Compound  Symmetry  System  Theory  V/N [Å³/atom]  observed
Ba2PbS3  P-3m1  P3m1 order with 33% unlike pairs  PET-OMat-S (machine-learned potential)  31  -
PbTi2SnO6  Fm-3m, no. 225  pressure: 8 GPa  SG4  12  -
Ga2Al5P4Bi3  R3m  -  r2SCAN+SOC  25  -
Ag7Cu  P4/mmm, no. 123  -  EAM (force field)  16  -
In2GaTeSe2  Cm, no. 8  uniaxial strain ∥ [100]: -1%  PET-OMat-S+D3(BJ) (machine-learned potential)  29  -
CdCoF5  Immm, no. 71  FM ordering  HSE06  14  -
Ni2CoAl3  P3m1, no. 156  -  r2SCAN+rVV10  12  -
RbHf2Cl6  P-31m, no. 162  -  LDA  27  -
Pt2Cu2Zn  R-3m, no. 166  -  r2SCAN  14  -
SnTeS4  P2/m, no. 10  -  PET-OMAD-S+D3(BJ) (machine-learned potential)  22  -
Ti5Al2C3 MAX phase  -  uniaxial strain ∥ [11-20]: +2%  PBEsol  13  -
Cd2Ge3O8  C2/m  -1.2% uniaxial strain along [100]  PBEsol  11  -
BiNbO4  C2/c, no. 15  -  r2SCAN  13  BiNbO4 (P-1): volume 13.55 Å³/atom (diffraction)
Sc2AlSe  R3m, no. 160  -  r2SCAN  21  -
BaCaSnBiO6  F-43m, no. 216  pressure: 6 GPa  r2SCAN  14  -
CuInSn2O6  R3  -  r2SCAN  12  -